Computed values

Q: What does RPBE give for the (114) surface of D023 MnPd3 (space group I4/mmm) (remark: on (114), next to Mn and Pd)?
A: The DFT-RPBE O2 dissociation barrier relative to the adsorbed molecule is 0.301 eV and the RPBE dissociative adsorption energy of O2 (adjacent fragments) is -2.30 eV.

Q: What does r2SCAN+rVV10 give for the (001) surface plane of thallium holmium telluride (TlHoTe4) (space group No. 125)?
A: The surface energy is 0.29 J/m².

Q: What does r²SCAN give for the (101) surface plane of barium strontium arsenide (BaSrAs3) (space group No. 52)?
A: The non-dissociative NH3 adsorption energy with the r2SCAN functional is -0.75 eV.

Q: What does r2SCAN+rVV10 give for K3GdBr3Cl3 (space group P21) (remark: the magnetic order is undecided)?
A: The largest atom-resolved magnetic moment is 6.94 μ_B, the magnetization is 0.25 T and the energy advantage of parallel spin alignment over the best alternative arrangement is 0.0 meV per magnetic atom.

Q: What does r²SCAN give for the (010) surface plane of copper cadmium gallium selenide (CuCdGaSe3) (space group No. 8)?
A: The valence band maximum below the vacuum level is 5.22 eV.

Q: What does r²SCAN give for the (101) surface of AgZn2GaO4 (space group I-42m) (remark: with the H2O split)?
A: The cation-site H2O adsorption energy is -1.65 eV and the CO adsorption energy minus H2O adsorption energy on a metal/metalloid cation is 0.63 eV.

Task: estimate the GGA-PBEsol result for Ta11Ru4 intermetallic (space group No. 136).
Answer: theoretical density 15.95 g/cm3, energy relative to competing phases 20 meV/atom and D(EF) 0.60 per eV per atom

Experiment gives SrAl4 (body-centred tetragonal, I4/mmm) a work function of 3.05 eV (film, (001) face, UPS secondary electron cutoff).
Task: estimate the r2SCAN+rVV10 result for the (001) surface plane of SrAl4 intermetallic (space group No. 139).
Answer: work function Φ 3.18 eV

Q: What does r2SCAN+rVV10 give for the (100) surface of Cs2HfSe3 (space group Cmcm)?
A: The surface energy is 0.29 J/m².

Task: estimate the DD-r2SCANH with spin-orbit coupling result for HgAg2SiSe4 (space group No. 82).
Answer: theoretical band gap Eg 1.37 eV

Q: What does G0W0 from r2SCAN give for Ca4LiB3N6 (space group No. 229)?
A: The theoretical G0W0+SOC direct band gap is 4.87 eV and the theoretical difference between the direct and fundamental band gaps (G0W0+SOC) is 0.77 eV.

Task: estimate the r2SCAN+U result for MnHgTeO6 (space group No. 149).
Answer: shear modulus G 36 GPa and Young's modulus 100 GPa

Q: What does r²SCAN give for rubidium copper vanadium sulfide (Rb2CuVS4) (space group No. 70)?
A: The shear modulus G is 11 GPa and the Young's modulus is 28 GPa.

Q: What does r2SCAN+DMFT at 600 K with a fixed double counting give for MnCuAl2 intermetallic (space group No. 123) (double counting: fixed, kelvin: 600)?
A: The relative DMFT spectral weight of the magnetic ions at the poorer gap edge (taken as 0 for no gap or a gap set by a wide band) is 0.00 %.

Task: estimate the r²SCAN result for BaPdIn intermetallic (space group No. 57).
Answer: bulk elastic modulus 43 GPa

Task: estimate the r2SCAN+rVV10 result for an alpha-Hf2O9P2(10-1) slab.
Answer: electron affinity χ from a semilocal functional 1.90 eV and depth of the valence band maximum below the vacuum level in semilocal DFT 7.49 eV